Calculated properties

Compound & Space group & Case & experimental value & Functional & Remark & Result \\
\hline
ScPtRhZn & No. 119 & - & - & MACE-MPA-0 (machine-learned potential) & - & formation energy -0.9 eV/atom \\
rhombohedral Bi & No. 166 & ε_[1-100] = +3%, uniaxial & - & BEEF-vdW & - & density of states within about 0.2 eV of the Fermi level 0.112 states/eV per atom; energy relative to the unstrained cell 4.055 meV/atom; uniaxial stress, positive in tension 0.856 GPa \\
NbTa5C6 & No. 164 & - & - & PET-OMat-S (machine-learned potential) & without LO-TO splitting & highest zone-center phonon frequency 653 cm-1 \\
MgZrIrCu & No. 216 & - & - & PBEsol & - & volume 16 Å³/atom \\
Hg5Zn2S7 & No. 119 & - & - & r2SCAN & without LO-TO splitting & highest zone-center phonon frequency 290 cm-1 \\
GeSn6C & No. 156 & -1.2% equibiaxial strain in (0001) & - & PET-MAD-S 1.6 (machine-learned potential) & without LO-TO splitting & highest zone-center phonon frequency 541 cm-1 \\
CaRuCoSi2 & No. 119 & - & - & PBEsol & - & bulk modulus 126 GPa \\
CsAgMgTe2 & No. 119 & ε_[100] = +3%, uniaxial & - & HSE06 & - & calculated smallest direct gap 2.373 eV \\
L10 VIr & P4/mmm & +3.6% shear strain between [110] and [001] & - & HSE06 & - & lowest optical phonon at the zone centre (negative if imaginary) 169.2 cm⁻¹ \\
rhombohedral BaTiO3 & - & +1.6% equibiaxial strain in (0001) & BaTiO3 (P4mm): band gap = 3.1 eV (undoped, approximate) & LDA & - & calculated band gap 2.5 eV \\
SnCSi6 & Cm & - & - & PET-OMAD-S (machine-learned potential) & - & formation energy 0.2 eV/atom \\
Sr3BiBr3 & Pm-3m & - & - & PET-OMAD-S+D3(BJ) (machine-learned potential) & - & shear modulus (Hill average) 17.74 GPa; Young's modulus (Hill average) 44.48 GPa; elastic constant C11 79.01 GPa; elastic constant C12 5.65 GPa; elastic constant C44 10.40 GPa; Poisson's ratio (Hill average) 0.254 \\
ScPdAs & F-43m & - & - & PET-OMat-S (machine-learned potential) & - & formation energy -1.0 eV/atom \\
InBiS2 & P2/c & - & - & PET-OMat-S (machine-learned potential) & without LO-TO splitting & highest zone-center phonon frequency 322 cm-1 \\
ZrAg5 & No. 123 & - & - & r2SCAN & - & density of states within about 0.2 eV of the Fermi level 0.475 states/eV per atom; Drude plasma energy (mean over directions) 5.571 eV; Drude plasma energy (in the basal plane) 5.980 eV; Drude plasma energy (along c) 4.647 eV; resistivity times mean free path, ρλ (mean over directions) 11.76 10⁻¹⁶ Ω m²; resistivity times mean free path, ρλ (in the basal plane) 10.23 10⁻¹⁶ Ω m² \\
Cs2InGaSe4 & No. 5 & - & - & HSE06 & doubtful & hole mass (harmonic mean over directions) 1.362 m_e \\
Ba2Cd6BiSb & Amm2 & - & - & BLYP & doubtful: it includes the strain energy of another functional's geometry & formation energy -0.4 eV/atom \\
CsKZrF6 & No. 149 & -4.5% equibiaxial strain in (10-10) & - & r2SCAN & - & energy relative to the unstrained cell 5.520 meV/atom; mean in-plane stress, positive in tension -0.867 GPa \\
PtNi & No. 166 & - & - & r2SCAN & - & volume 13 Å³/atom \\
Cs2RbAlF6 & Fm-3m & - & - & PBEsol & without LO-TO splitting & highest zone-center phonon frequency 547 cm-1 \\
GaAl2N3 & No. 164 & at a pressure of 4 GPa & GaAl2N3 (alloy, P63mc): band gap = 4.87 eV (film, optical transmittance and reflectance) & DSH & - & calculated smallest direct gap 6.323 eV \\
Ga2Al2Te5Se & No. 1 & - & - & PET-MAD-S 1.6+D3(BJ) (machine-learned potential) & - & transverse speed of sound in a polycrystal 1.980 km/s; elastic Debye temperature 208.9 K \\
H5NCl2 & Imm2 & - & - & HSE06+D3 & - & volume 14 Å³/atom \\
ordered Mg0.4Zn0.6O & No. 119 & -2% equibiaxial strain in (001) & Mg0.4Zn0.6O (alloy, wurtzite, P63mc): optical gap = 4.35 eV (film, 298 K, approximate, excitonic absorption edge, barrier layers, optical transmittance) & LDA & - & calculated band gap 1.5 eV \\
Cs2ThPbSeS3 & No. 6 & - & - & r2SCAN & - & formation energy -1.6 eV/atom \\
CaRuRhAs2 & I-4m2 & - & - & PET-MAD-S 1.6 (machine-learned potential) & without LO-TO splitting & highest zone-center phonon frequency 262 cm-1 \\
Mg4Te3S & Cm & - & - & G0W0+BSE & - & refractive index at 589 nm with excitons 2.395 \\
Pd3Se2 & No. 155 & - & - & LAK & doubtful: it includes the strain energy of another functional's geometry & formation energy -0.3 eV/atom \\
Y2PdAg & No. 123 & - & - & MACE-MPA-0 (machine-learned potential) & - & shear modulus (Hill average) 29.84 GPa; Young's modulus (Hill average) 78.48 GPa; elastic constant C11 108.6 GPa; elastic constant C12 50.49 GPa; elastic constant C13 51.51 GPa; elastic constant C33 111.8 GPa \\
Au3BiS4 & No. 121 & - & - & PBEsol & doubtful: two programs disagree under PBEsol & volume 24 Å³/atom \\
Rb2ZrCl2Br4 & C2/m & +2% uniaxial strain along [010] & - & r2SCAN & - & volume 33 Å³/atom \\
ordered SnS0.25Te0.75 & No. 166 & ε_[11-20] = -1%, uniaxial & - & r2SCAN & - & lowest optical phonon at the zone centre (negative if imaginary) -69.00 cm⁻¹ \\